Compound  Space group  Case  Functional  Result  experiment
O3-type sodium thiochromite  -  -  r2SCAN+rVV10  atomic volume 17.6 Å³ per atom  volume = 17.77 Å³/atom (300 K, diffraction)
NbHf4C5  I4/mmm, no. 139  -  DFT-r2SCAN  magnetic moment per atom 0.00 μB per atom  -
GaV4C2  P6_3/mmc, no. 194  compare: mixture  BEEF-vdW  formation energy calculated with the BEEF-vdW functional -0.473 eV/atom; formation energy uncertainty from the BEEF-vdW ensemble 0.140 eV/atom; spread of ΔE = E − E(competing-phase mixture) 4 meV atom⁻¹; ensemble probability of stability against decomposition into its competing phases 33 %  -
(114) Pd2YSi2 surface  I4/mmm, no. 139  -  DFT-PBEsol  γ_surf 1.63 J/m^2  -
Zn3HgSe4  Pmn2_1, no. 31  -  r2SCAN+rVV10  shear modulus G 24 GPa; Young's modulus of elasticity 64 GPa  -
Sr2IrTaO6  C2/m  (20-1) surface  DFT-r2SCAN  γ_surf 1.67 J/m^2  -
Ru4Zn3O12  Im-3, no. 204  -  DFT-r2SCAN  magnetic moment per atom 0.53 μB per atom  -
AlCd2CuTe4  Pmn2_1, no. 31  -  the study of doping limits (r2SCAN+rVV10, against HSE06's band edges)  depth of the n-type pinning level below the bottom of the conduction band 0.98 eV; p-type dopability limit above the valence band edge 0.23 eV  -